Computed values

The (0001) surface of SnO2 [P3221] (6.3 Å film) was studied in HSE06 hybrid DFT, where its calculated lowest direct band-gap energy E$_{dir}$ equals 2.937 eV. As measured, bulk SnO2 (tetragonal, P42/mnm) has a band gap of 3.6 eV. The (100) surface of GeSiO4 [P-421m] (8.5 Å film) was studied in PBE0@PBE, where its calculated lowest direct band-gap energy E$_{dir}$ equals 5.833 eV. The (010) surface of In$_{2}$AlGaP$_{4}$ [Cm, monoclinic] (4.0 Å thick film) was studied in PBE0@PBE, where its calculated lowest direct band-gap energy E$_{dir}$ equals 3.569 eV. The (100) surface of InGaAsSb [Pmm2, orthorhombic] (15.3 Å thick film) was studied in GGA-PBE, where its calculated lowest direct band-gap energy E$_{dir}$ equals 0.303 eV. A sheet of Ge2SSe [Pmc21] (4 layers) was studied in DFT-LDA, where its calculated lowest direct band-gap energy E$_{dir}$ equals 0.850 eV. In the lab, bulk Ge2SSe (alloy, Pnma) shows a smallest direct gap of 1.38 eV (polarised absorption and photoreflectance). Within PBE0@PBE, a sheet of Sb2Se3 [Pnma] (1 layer) is found to have a calculated lowest direct band-gap energy E$_{dir}$ of 2.029 eV. Experimentally, bulk Sb2Se3 (orthorhombic, Pnma) has a smallest direct gap of 1.17 eV (298 K). A 2D sheet of 3R-WS$_{2}$ [R3m, rhombohedral] (layer number N = 1) was studied in PBE+D3(BJ), where its calculated lowest direct band-gap energy E$_{dir}$ equals 1.926 eV. Experimentally, bulk WS2 (3R, R3m) has a smallest direct gap of 2.06 eV (77 K, A exciton transition energy, exciton binding not added). Within HSEsol, the (11-20) surface of SnSi3 [P3m1] (10.0 Å film, hydrogen-capped) is found to have a calculated lowest direct band-gap energy E$_{dir}$ of 2.114 eV. Within HSE06@PBE, the (010) surface of BaSnS$_{2}$ [P2$_{1}$/c, monoclinic] (12.1 Å thick film) is found to have a calculated lowest direct band-gap energy E$_{dir}$ of 2.674 eV. Experiment gives bulk BaSnS2 (monoclinic, P21/c) a band gap of 2.4 eV. Within SCAN, In$_{3}$Al$_{2}$PAs$_{4}$ [R3m, rhombohedral] is found to have a calculated lowest direct band-gap energy E$_{dir}$ of 0.436 eV. Within GGA-PBE, the (100) surface of Ga$_{3}$As$_{2}$Bi [I$\bar{4}$m2, tetragonal] (8.5 Å thick film) is found to have a calculated lowest direct band-gap energy E$_{dir}$ of 0.248 eV. Within HSEsol, the (11-20) surface of CdHgTe2 [P3m1] (9.2 Å film) is found to have a calculated lowest direct band-gap energy E$_{dir}$ of 1.766 eV. Within GGA-PBE, the (0001) surface of corundum-type In2O3 [R-3c] (9.7 Å film) is found to have a calculated lowest direct band-gap energy E$_{dir}$ of 1.259 eV. As measured, bulk In2O3 (cubic, Ia-3) has a band gap of 2.8 eV. Within r2SCAN meta-GGA, a 2D sheet of WMoSe$_{2}$Te$_{2}$ [Pm, monoclinic] (number of layers: 3) is found to have a calculated lowest direct band-gap energy E$_{dir}$ of 1.213 eV. A (100) film of LiBeAs (about 9 Å thick (on the ordered crystal's own axes), with Ag for the outermost Li) was studied in HSE06@PBE, where its calculated lowest direct band-gap energy E$_{dir}$ equals 1.038 eV. The (100) surface of KC [Immm, orthorhombic] (11.7 Å thick film) was studied in PBE+D3(BJ), where its calculated lowest direct band-gap energy E$_{dir}$ equals 2.995 eV. The (111) surface of fluorite-type SrF$_{2}$ (16.6 Å thick film) was studied in HSE06@PBE, where its calculated lowest direct band-gap energy E$_{dir}$ equals 8.513 eV. In$_{3}$P$_{2}$Sb [I$\bar{4}$m2, tetragonal] was studied in HSE06 hybrid DFT, where its calculated lowest direct band-gap energy E$_{dir}$ equals 0.719 eV. SnSi$_{2}$Ge$_{3}$ [I$\bar{4}$m2, tetragonal] was studied in PBE0@PBE, where its calculated lowest direct band-gap energy E$_{dir}$ equals 1.467 eV. Within HSE06@PBE, the (001) surface of MgO [Fm-3m] (12.8 Å film) is found to have a calculated lowest direct band-gap energy E$_{dir}$ of 5.123 eV. In experiments on bulk MgO (rock-salt, Fm-3m), the band gap is 7.8 eV (approximate). Within RPBE, PtGeO$_{3}$ [Cc, monoclinic] is found to have a calculated lowest direct band-gap energy E$_{dir}$ of 0.750 eV. A sheet of 3R-MoS2 [R3m] (1 layer) was studied in optB86b-vdW, where its calculated lowest direct band-gap energy E$_{dir}$ equals 1.790 eV. Within GGA-PBEsol, the (11-20) surface of CaAl2PbSi [P3m1] (4.3 Å film) is found to have a calculated lowest direct band-gap energy E$_{dir}$ of 0.759 eV. The (100) surface of Ruddlesden–Popper LiLaTiO$_{4}$ (5.6 Å thick film) was studied in PBEsol+U, where its calculated lowest direct band-gap energy E$_{dir}$ equals 2.429 eV.